Computed values

At the PBEsol level, GaAl5P2Sb4 [Cm] shows a computed bandgap of 0.43 eV.

According to HSE06@PBE, YGaAlN3 [Cm, no. 8] has a computed bandgap of 3.67 eV.

According to HSE06@PBE, a sheet of GeSb2Se4 has a computed bandgap of 0.49 eV.

According to B3LYP, lithium chloride (LiCl) [I4/mmm, no. 139] has a computed bandgap of 7.35 eV. Experimentally, LiCl (NaCl structure, Fm-3m) has a band gap of 9.4 eV.

According to PBEsol+D3(BJ), α-MgCl2 [R-3m] (+3% biaxial strain in the (0001) plane, other dimensions held) has a computed bandgap of 5.11 eV. In the lab, unstrained MgCl2 (R-3m) shows a band gap of 7.5 eV (estimated from Cl K X-ray emission and absorption spectra).

According to LDA, NbIr3 [Pm-3m, no. 221] has a computed bandgap of 0.00 eV.

According to rSCAN, La2CrAlO6 [R-3, no. 148] has a computed bandgap of 2.69 eV.

According to PBEsol, AgGaSeS [I212121, no. 24] has a computed bandgap of 0.64 eV. In the lab, AgGaSeS (alloy, I-42d) shows a band gap of 2.33 eV (nanostructure, UV-vis absorption edge extrapolation).

According to PBE0@PBE, HfOS [P213] has a computed bandgap of 4.77 eV.

According to HSE06@PBE, LiNO3 [R-3c] (+0.75% uniaxial strain along [11-20]) has a computed bandgap of 5.22 eV.

At the GW (G0W0 from PBE) level, Ba2ZrTiO6 [P4/mmm, no. 123] shows a computed bandgap of 3.12 eV. Measurements on Ba2ZrTiO6 (alloy, Pm-3m) find a band gap of 3.3 eV (diffuse reflectance).

At the WC level, zinc-blende ZnO ((110)-plane biaxial strain: -4.5%, cell clamped out of plane) shows a computed bandgap of 0.69 eV. When unstrained ZnO (zinc blende, F-43m) is measured, the band gap is 3.27 eV.